Calculated properties

* orthorhombic RuIrNiSi6 (Imm2, No. 44): PBEsol cell volume per atom 14 Å3/atom
* monoclinic Si2GeO6 (C2, No. 5): GW (G0W0 from PBE) theoretical Eg 7.9 eV
* L12 Ag3In, +1.6% (111) biaxial strain, out-of-plane dimension fixed: PBE+D3(BJ) average Fermi velocity 11.92 10⁵ m/s, energy relative to the unstrained structure 5.170 meV atom⁻¹, mean in-plane stress σ∥ (positive = tensile) 2.900 GPa
* tetragonal Ba2HfZrO6 (P4/mmm, No. 123), -2.4% isotropic strain within the (110) plane: HSE06@PBE theoretical minimum vertical band gap 5.203 eV
* alpha-quartz GeO2, -1.2% isotropic strain within the (0001) plane: rigid-ion Morse (force field) cell volume per atom 16 Å3/atom; vs experimental value: unstrained GeO2 (P3121): volume = 13.54 Å³/atom (298 K, diffraction)
* monoclinic PtNi4CuAl6 (Pm, No. 6): AM05 density of states within about 0.4 eV of the Fermi energy 0.328 states/eV per atom
* 4H-SiC, -1.5% isotropic strain within the (10-10) plane: Vashishta (force field) energy relative to the unstrained structure 6.285 meV atom⁻¹, mean in-plane stress σ∥ (positive = tensile) -6.587 GPa
* rhombohedral Hf5CAs4 (R-3m, No. 166): PBE (remark: doubtful: it includes the strain energy of another functional's geometry) ΔHf -0.9 eV per atom